* tetragonal PbCaTe$_2$ (space group P4/mmm): revPBE (remark: doubtful) hole effective mass (harmonic mean over directions) 0.153 mₑ
* Hf2ZrGeO8 (space group P2): PBE+U (remark: doubtful) hole effective mass (harmonic mean over directions) 4.707 mₑ
* orthorhombic GeS, under biaxial strain of +2% in the (100) plane: rev-vdW-DF2 hole effective mass (harmonic mean over directions) 0.519 mₑ, strain energy 4.690 meV/atom, average in-plane stress (σ$_{xx}$ + σ$_{yy}$)/2 (tensile > 0) 1.808 GPa; vs measured: unstrained GeS (orthorhombic layered, Pnma): hole mass = 1.59 m_e (along b, 77 K, ARPES)
* monoclinic PdBr$_2$ (space group C2/c), under +3.6% shear between [001] and [010]: LDA hole effective mass (harmonic mean over directions) 1.355 mₑ, strain energy 0.496 meV/atom, τ 0.176 GPa
* BN, sheet: r2SCAN hole effective mass (harmonic mean over directions) 0.654 mₑ
* monoclinic LuCsC$_2$O$_6$ (space group C2/c): PBEsol (remark: doubtful) hole effective mass (harmonic mean over directions) 2.595 mₑ
* trigonal LaLi$_3$PAs (space group P3m1): PBE hole effective mass (harmonic mean over directions) 0.464 mₑ, G$_{VRH}$ 41.54 GPa, Young's modulus E in the Hill approximation 99.27 GPa, elastic tensor component C$_{11}$ 117.1 GPa, elastic tensor component C$_{12}$ 22.42 GPa
* Ca2InTaO6 (space group P4/mmm): r2SCAN+rVV10 hole effective mass (harmonic mean over directions) 0.629 mₑ
* hexagonal LiAgSO$_4$ (space group P6$_3$): PBE hole effective mass (harmonic mean over directions) 4.897 mₑ
* hexagonal GaCa$_6$N$_5$ (space group P6$_3$/mcm): PBEsol+D3 hole effective mass (harmonic mean over directions) 2.236 mₑ
* Sc4InGaN6 (space group Cm): vdW-DF-cx (remark: doubtful) hole effective mass (harmonic mean over directions) 0.662 mₑ
* orthorhombic BiCuO$_2$ (space group Immm), -2.25% biaxial (010) strain at constant perpendicular cell length: PBEsol hole effective mass (harmonic mean over directions) 1.246 mₑ, strain energy 11.85 meV/atom, average in-plane stress (σ$_{xx}$ + σ$_{yy}$)/2 (tensile > 0) -5.065 GPa